{"formula": "Ga2AlAs3", "sg": "P3m1", "xc": "LDA", "lowest optical phonon at the zone centre (negative if imaginary) [cm⁻¹]": 58.46}
{"formula": "LiPF6", "sg": "R-3", "xc": "PBEsol", "volume [Å³ per atom]": 11}
{"formula": "hollandite-type KIr4O8", "sg": "I4/m", "case": "-1% uniaxial strain parallel to [001]", "lab value": "unstrained KIr4O8 (I4/m): a = 10.049, c = 3.15 Å (110 K, diffraction)", "xc": "PBE", "lattice constant a [Å]": 10.12, "lattice constant c [Å]": 3.181, "density [g/cm³]": 9.548, "mean distance to the nearest neighbour [Å]": 2.079, "shortest distance from Ir to its first shell of neighbours [Å]": 1.972, "longest distance from Ir to its first shell of neighbours [Å]": 2.077}
{"formula": "MoSe2", "case": "ultrathin sheet, with the lattice vectors of MoS2", "xc": "revPBE", "ionization potential [eV]": 5.1}
{"formula": "PbMgSSe", "sg": "P4/mmm", "xc": "SevenNet-l3i5 (machine-learned potential)", "elastic constant C44 [GPa]": 21.86, "Poisson's ratio (Hill average)": 0.281, "longitudinal speed of sound in a polycrystal [km/s]": 4.110, "transverse speed of sound in a polycrystal [km/s]": 2.268, "elastic Debye temperature [K]": 258.7}
{"formula": "Y9Sc2InN12", "sg": "C2/m", "case": "+3% uniaxial strain parallel to [001]", "xc": "RPBE", "computed band gap [eV]": 0.5}
{"formula": "beta-Sn3N4", "case": "-2% uniaxial strain parallel to [0001]", "xc": "PBEsol", "energy relative to the unstrained cell [meV/atom]": 4.767, "uniaxial stress, positive in tension [GPa]": -4.567}
{"formula": "ZrHfCu2", "sg": "Pmma", "xc": "PET-OMat-S (machine-learned potential)", "bulk modulus [GPa]": 120}
{"formula": "CuPt-ordered Ga2AsSb", "case": "+2.4% (11-20) biaxial strain, out-of-plane dimension fixed", "xc": "PBEsol", "mean distance to the nearest neighbour [Å]": 2.541, "shortest distance from Sb to its first shell of neighbours [Å]": 2.624, "longest distance from Sb to its first shell of neighbours [Å]": 2.705}
{"formula": "Ta2NbCN2", "sg": "Cm", "case": "ordered Cm structure with 44% unlike-atom pairs", "xc": "r²SCAN", "remark": "doubtful: it includes the strain energy of another functional's geometry", "energy of formation [eV per atom]": -1.1}
{"formula": "Sr2OI2", "sg": "Cmmm", "lab value": "Sr2OI2 (Ibam): volume 31.09 Å³/atom (173 K, diffraction)", "xc": "r²SCAN", "volume [Å³ per atom]": 31}
{"formula": "B1 LaAs", "xc": "PBEsol", "longitudinal speed of sound in a polycrystal [km/s]": 4.533, "transverse speed of sound in a polycrystal [km/s]": 2.607, "elastic Debye temperature [K]": 282.1}